DFT results

Formula	Space group	Case	Method	Remark	Result	experiment
monoclinic ordered GeS0.5Se0.5	P21/m, no. 11	two-dimensional (2D) nanosheet, 3 layers	rev-vdW-DF2	doubtful	m_e* 2.09 m₀	-
cubic ordered Ba0.5Sr0.5TiO3	Fm-3m, no. 225	-	PBE	doubtful: it includes the strain energy of another functional's geometry	formation energy from the elements -3.26 eV/atom	-
tetragonal ordered Al0.5In0.5P	P-4m2, no. 115	-	HSE06@PBE	-	computed energy gap 2.26 eV	Al0.5In0.5P (zincblende random alloy, F-43m): smallest direct gap 2.6 eV (film, low-temperature optical absorption)
cubic Ag2O	-	-	r2SCAN	-	mean atomic volume 17.9 Å³ per atom	volume 17.50 Å³/atom (diffraction)
InSb-I	-	(110)-oriented surface, 9.1 Å film	LDA	-	surface energy γ 0.51 J m-2	-
tetragonal Pt2Si	-	(100)-oriented surface, 3.9 Å film	LDA	doubtful	DOS within ~0.2 eV of E_F 0.425 states/eV per atom	-
L12 La3In	Pm-3m	(111) surface, 5.9 Å film	r2SCAN	-	surface energy γ 0.77 J m-2	-
monoclinic ordered Ge0.5Si0.5O2	P21, no. 4	(001)-oriented surface, 14.1 Å film	PBEsol	-	electron affinity (EA) 5.23 eV	-
trigonal SnSi5C6	P3m1, no. 156	N(C) center (site 1 of 6), 1 in 18	SevenNet-l3i5 (machine-learned potential)	-	ΔE_sub -0.87 eV	-
rhombohedral TiAl2GaO6	R3, no. 146	-	LDA (VWN)	-	magnetization M 0.10 μ_B/atom	-
monoclinic ordered Ge0.25Si0.75O2	C2/m, no. 12	-	PBE	-	computed max. energy gap near E_F 3.744 eV; computed electronic gap between occupied and empty levels 3.744 eV	-
orthorhombic GeS	Pnma, no. 62	two-dimensional (2D) nanosheet, 3 layers	revPBE	-	electron affinity (EA) 3.35 eV	GeS (Pnma): electron affinity 4.11 eV (photoemission ionisation energy minus band gap)